Simulation summary

compound & symmetry & system & method & remark & result & lab value \\
\hline
Co2Ni4AlGe5 & I4/mmm & - & DFT-HSE06 & - & volume 12 Å³/atom & - \\
Mg2Zn3O5 & R3m & - & r²SCAN+D3(BJ) & - & hole mass (harmonic mean over directions) 0.891 m_e & - \\
NaSnGaF6 & P312 & - & DFT-r2SCAN & - & volume 14 Å³/atom & - \\
Pt2Au & P-3m1 & - & HSE12 & - & calculated band gap 0.0 eV & - \\
dicalcium stannate & Pbam & +1.5% (001) biaxial strain & PET-MAD-S 1.6 (machine-learned potential) & - & energy relative to the unstrained cell 4.591 meV/atom; mean in-plane stress, positive in tension 3.699 GPa & - \\
PbSnSSe & R3m & at 1.5 GPa & DFT-HSE06 & - & calculated smallest direct gap 0.214 eV & - \\
SnGe5P6 & Cm & at 1.5 GPa & rVV10 & - & lowest optical phonon at the zone centre (negative if imaginary) 61.44 cm⁻¹ & - \\
AgScO2 & P6_3/mmc & - & DFT-HSE06 & - & density 5.508 g/cm³; mean distance to the nearest neighbour 2.087 Å; lattice constant a 3.224 Å; lattice constant c 12.38 Å; mean distance from the Sc site to its 6 nearest neighbours 2.122 Å & - \\
ordered Mg0.4Cd0.2Zn0.4S & I-4m2 & - & DD-RSH-CAM & - & calculated smallest direct gap 4.125 eV & - \\
In5AlN5As & P3m1 & - & DFT-HSE06 & - & calculated band gap 0.0 eV & - \\
ordered Y2In0.5Ga0.5N3 & P2/m & - & DFT-PBEsol & doubtful & mean electronic relative permittivity 9.436; long-wavelength refractive index (mean over directions) 3.072 & - \\
SrCa2Mg6N6 & P-31m & - & DFT-PBEsol & - & bulk modulus 105 GPa & - \\
MnP-type platinum monogermanide & Pnma & +1.5% (100) biaxial strain & HSE12s+SOC & - & volume 16 Å³/atom & unstrained PtGe (Pnma): volume 16.08 Å³/atom (diffraction) \\
LaZrSbO6 & P312 & - & DFT-r2SCAN & - & density 5.688 g/cm³; mean distance to the nearest neighbour 2.058 Å; lattice constant a 5.419 Å; lattice constant c 5.141 Å; mean distance from the Zr site to its 6 nearest neighbours 2.103 Å & - \\
WAlO4 & C2/m & - & r²SCAN+SOC & - & calculated band gap 1.4 eV & - \\
NdRuSi3 & I4mm & - & DFT-r2SCAN & - & energy of formation -0.7 eV/atom & - \\
Nb2Ru & P-3m1 & at 6 GPa & DFT-r2SCAN & without LO-TO splitting & top optical phonon 257 cm-1 & - \\
rhombohedral boron nitride & - & (0001) in-plane biaxial strain of +2%, no out-of-plane cell relaxation & rev-vdW-DF2 & - & lowest optical phonon at the zone centre (negative if imaginary) 747.5 cm⁻¹ & - \\
Nb2V3Al & R-3m & -1.2% (11-20) biaxial strain & DFT-r2SCAN & - & volume 15 Å³/atom & - \\
MgLaScCd & F-43m & - & TM & - & density of states within about 0.2 eV of the Fermi level 1.176 states/eV per atom; mean Fermi velocity 2.598 10⁵ m/s & - \\
BaSr & P63/mmc & - & DFT-r2SCAN & - & resistivity times mean free path, ρλ (along c) 40.91 10⁻¹⁶ Ω m² & - \\
AgZn2InSe4 & I-42m & - & HISS & - & mean electron mass 0.13 m_e & - \\
Au2ZnGa2 & P-3m1 & - & DFT-r2SCAN & - & resistivity times mean free path, ρλ (along c) 12.52 10⁻¹⁶ Ω m² & - \\
Cu2CaSiSe4 & I-42m & - & LC-ωPBE & doubtful: the k-points may have missed a band edge, or a crossing of bands & calculated band gap 7.3 eV & - \\
Ba2CuNiO4 & C2/m & -3% biaxial strain in the (001) plane, other dimensions held & TASK & - & net moment 0.1 μB/atom & - \\
ordered InP0.5Sb0.5 & R3m & at 1.5 GPa & DFT-PBEsol & - & volume 29 Å³/atom & - \\
Rb2MoOBr5 & I4mm & with the lattice vectors of Cs2MoOBr5 & DFT (LDA) & - & largest spin moment on one atom 0.810 μB & - \\
TiTa4 & R-3m & - & DFT-r2SCAN & without LO-TO splitting & top optical phonon 189 cm-1 & - \\
BeCdSn2P4 & I-4 & - & TASK & - & hole mass (harmonic mean over directions) 0.240 m_e & - \\
bcc vanadium metal & - & +1.5% strain along [111], no Poisson relaxation & DFT-PBEsol & - & density of states within about 0.2 eV of the Fermi level 1.768 states/eV per atom; mean Fermi velocity 3.990 10⁵ m/s; Drude plasma energy (mean over directions) 8.300 eV; Drude plasma energy (in the basal plane) 8.283 eV; Drude plasma energy (along c) 8.334 eV; resistivity times mean free path, ρλ (mean over directions) 3.402 10⁻¹⁶ Ω m² & unstrained V (Im-3m): plasma energy 4.9 eV (295 K, Drude fit) \\
BeMn3Se4 & R3m & on the lattice of BeZn3Se4 & DFT-PBEsol & - & net moment 1.7 μB/atom & - \\
MgBeSi2P4 & I-4 & - & DFT (LDA) & - & bulk modulus 90 GPa & - \\